DFT results

RaGa2Br6 (R3) by PET-MAD-S 1.6+D3(BJ) (machine-learned potential) (remark: without LO-TO splitting) => highest Γ-point phonon frequency 308 1/cm
SrCuNiF6 (C2), neutral Cu interstitial, 27-atom host supercell by r2SCAN+rVV10 => total magnetic moment per cell 8 μB, maximum site-projected spin moment 1.746 μB
PbTi2SnO6 (Amm2), neutral Sn interstitial, relative to the pure elements, supercell of 30 atoms by r2SCAN (remark: doubtful: it includes the strain energy of another functional's geometry) => formation energy E_f 5.99 eV
NbCuSn (Pnma), (001) surface plane, 11.8 Å thick film by r2SCAN => N(E) within ~0.2 eV of E_F 0.475 states/eV per atom
MgLaRhSi2 (I-4m2), Sb-on-Si substitution, 1/10 substitution by PBEsol => substitutional energy -0.02 eV
Hf2CoAu (P2_1/m), (010) surface plane, 6.2 Å thick film by r2SCAN => N(E) within ~0.2 eV of E_F 0.947 states/eV per atom
Co2Pd3Ni2 (R3m) by r2SCAN => computed E_g 0.00 eV
HfCoP (Pnma), neutral Hf on the Co site, 24-atom host supercell by rev-vdW-DF2 (remark: doubtful) => total magnetic moment per cell 0.003 μB, maximum site-projected spin moment 0.001 μB
LiScPdSn (F-43m), Tl-on-Sn substitution, 1/8 substitution by r2SCAN-L (remark: doubtful: the cell isn't fully relaxed) => substitutional energy 1.16 eV
MnNi6Zn (P4/mmm), Cu-on-Zn substitution, 1/4 substitution by PBEsol => substitutional energy 0.74 eV
PdAu3 (P6_3/mmc), (10-10) surface plane, 9.8 Å thick film by optB86b-vdW => work function Φ 5.48 eV
6H-SiC (P6_3mc), Au-on-Si substitution (site 3 of 3), 1/24 substitution by LDA (remark: doubtful: the moment doesn't fit the electron count, so bands are partly filled on this k-mesh) => total magnetic moment per cell 0.778 μB, maximum site-projected spin moment 0.146 μB
Pt3Ni4 (R-3m), (11-20) surface, 5.3 Å film by r2SCAN => N(E) within ~0.2 eV of E_F 0.989 states/eV per atom, spin polarisation in the vicinity of the Fermi level -33.41 %, maximum site-projected spin moment 1.112 μB
Ca3PdCu, (010) film, about 8 Å thick (on the ordered crystal's own axes), with Ba for the outermost Ca by HSE03 => computed E_g 0.00 eV
galena (PbS), Sb-on-S substitution, dopant: Sb, 6.25% by TM (remark: doubtful) => total magnetic moment per cell 0.077 μB, maximum site-projected spin moment 0.016 μB
Ba2IrO4 (P4/mmm) by r2SCAN+D3(BJ)-ATM (remark: not the ground state) => computed width of the largest electronic gap close to E_F 0.468 eV, computed E_gap (HOMO-LUMO) 0.468 eV [observed: Ba2IrO4 (I4/mmm): band gap 0.11 eV (film, 295 K, optical absorption edge)]
K2HOBr (P2_1/m) by HISS => computed E_g 5.80 eV
Y6GaAs2 (P-62m) by PET-MAD-S 1.6 (machine-learned potential) (remark: doubtful: the cell is unstable against strain in DFT) => B_0 63 GPa
β-FeB, (001) surface plane, 4.0 Å thick film by PBEsol => net magnetization 0.99 Bohr magnetons per atom
Fe4Pt4Ni (I4/mmm), (100) surface plane, 12.1 Å thick film by PBEsol => mean distance to the closest neighbouring atom 2.561 Å, slab thickness d between the centres of the outermost atoms 10.65 Å, closest atom–atom distance 2.428 Å
PtAg3 (C2/m), (010) surface, 7.1 Å film by r2SCAN => N(E) within ~0.2 eV of E_F 0.252 states/eV per atom
PbSn2HgTe4 (Pmmm), Au-on-Sn substitution, 1/8 substitution by PBEsol => N(E) within ~0.4 eV of E_F 0.341 states/eV per atom
BaRuZnP, (100) slab, film thickness ~8 Å, plane indexed on the ordered lattice, Os replacing the outermost Ru atoms by TASK => work function Φ 2.26 eV
CoGe2 (I4/mcm), (101) surface, 3.8 Å film by LDA (remark: doubtful: it includes the strain energy of another functional's geometry) => γ_surf 1.32 J/m^2
CrB-type VB (Cmcm), (100) surface, 4.5 Å film by SCAN+rVV10 => work function Φ 4.29 eV
tetragonal LaVO4, Fe-on-vanadium substitution, 1/6 substitution by LDA => total magnetic moment per cell 3 μB, maximum site-projected spin moment 2.150 μB
MgNiN (P4/mmm), (110) surface plane, 13.2 Å thick film by PBEsol => mean distance to the closest neighbouring atom 1.906 Å, slab thickness d between the centres of the outermost atoms 11.18 Å, closest atom–atom distance 1.770 Å
Ag2Cu2Al3 (R3m), neutral missing Ag atom (next to 9 Ag and 3 Cu), 28-atom host supercell by r2SCAN => N(E) within ~0.4 eV of E_F 0.278 states/eV per atom
Mg5Si3 (I4/mcm), Zn-on-Mg substitution (5-fold site), 1/40 substitution by PBEsol (remark: doubtful: the cells may differ in a second way, such as a distortion that only some of them made, so their differences needn't come from the stated change) => substitutional energy 0.62 eV
MoCo3Al2 (P4/mmm), (110) surface plane, 9.7 Å thick film by rVV10 => N(E) within ~0.2 eV of E_F 0.769 states/eV per atom
Al3GaSe6 (Cm) by PET-MAD-S 1.6 (machine-learned potential) => volume 27.9 Å³/atom
Mg3Y3RhAgAu (P-6) by LDA => computed E_g 0.00 eV